DFT results

1. ZnMnGeO4 (space group Pnma): HSE computed least direct gap 2.87 eV, density 5.18 g/cm³, energy above competing phases 30 meV/atom
2. O₆Sn₂Ti(110) (space group #136): r2SCAN+rVV10 semilocal electron affinity 5.67 eV, semilocal ionisation energy 7.91 eV
3. GaIn₃P₄ (space group #215): r²SCAN volume 24.3 Å³ per atom
4. Ca6Pt5 (space group C2/m): r²SCAN volume 24.7 Å³ per atom
5. Al₅IrSc(001) (space group #123): RPBE adsorption energy of C by RPBE 1.465 eV, adsorption energy of CH3 by RPBE 0.37 eV, adsorption energy of C less that of CH3 by RPBE 1.09 eV
6. Ag₂GeMgSe₄ (space group #82): r2SCAN+rVV10 (remark: without LO-TO splitting) highest zone-center phonon frequency 287 cm⁻¹
7. CN₂Ti₈ (space group #12), Mn as a dilute alloying solute: r²SCAN heat of solution of Mn 0.69 eV, heat of solution of Mn at saturation 0.94 eV, change of volume by one atom of Mn -4.1 Å³
8. S₆Sb₂Te (space group #12): r2SCAN+D4 shear modulus 16 GPa, Young's modulus 42 GPa
9. BiInS₂ (space group #166): r²SCAN volume 26.3 Å³ per atom
10. antiperovskite Ce3AlN (space group Pm-3m), (221) surface: r²SCAN surface energy 1.21 J/m²
11. Au₂In₂Mg(012) (space group #59): r²SCAN work function 3.90 eV
12. AuCa₇O₁₆ (space group #1): GGA-PBEsol volume 12.4 Å³ per atom
13. HfZr₃(101̄3) (space group #194): r²SCAN surface energy 1.93 J/m²
14. O₁₆PbZr₇ (space group #1): r²SCAN bulk modulus 181 GPa
15. Mo₂O₁₁V₂ (space group #166): r²SCAN density 3.71 g/cm³, energy above competing phases 106 meV/atom, cohesive energy 5.61 eV/atom
16. CaRhBi2 (space group Cmcm), neutral Bi vacancy: r2SCAN+rVV10 change of the net moment by a vacancy 0.00 μB
17. B₂CrIr₅Mg₂ (space group #127): r²SCAN net magnetic moment 0.00 μB per atom
18. GeNa₂O₄Zn(032) (space group #7): r2SCAN+rVV10 (remark: may be polar) surface energy 0.88 J/m²
19. LaO₄Sb(010) (space group #15): r²SCAN surface energy 0.81 J/m²
20. SiC₆As₂H₁₈Cl₄ (space group #14): r2SCAN+rVV10 volume 11.3 Å³ per atom
21. NOTa (space group #14), spin-unpolarized: r²SCAN computed least direct gap 1.61 eV [experiment: NOTa (C2/m): smallest direct gap = 2.59 eV (powder, optical)]
22. CdHg₃Mg₄P₁₆Si₈ (space group #82): r2SCANh net magnetic moment 0.00 μB per atom
23. HfN₂Zr (space group #166), Sᵢ center: r²SCAN (remark: with one N atom pushed out of its site, with the framework broken) binding energy of one added S atom -5.22 eV
24. Al8C3N4 (space group R-3m): r²SCAN shear modulus 115 GPa, Young's modulus 285 GPa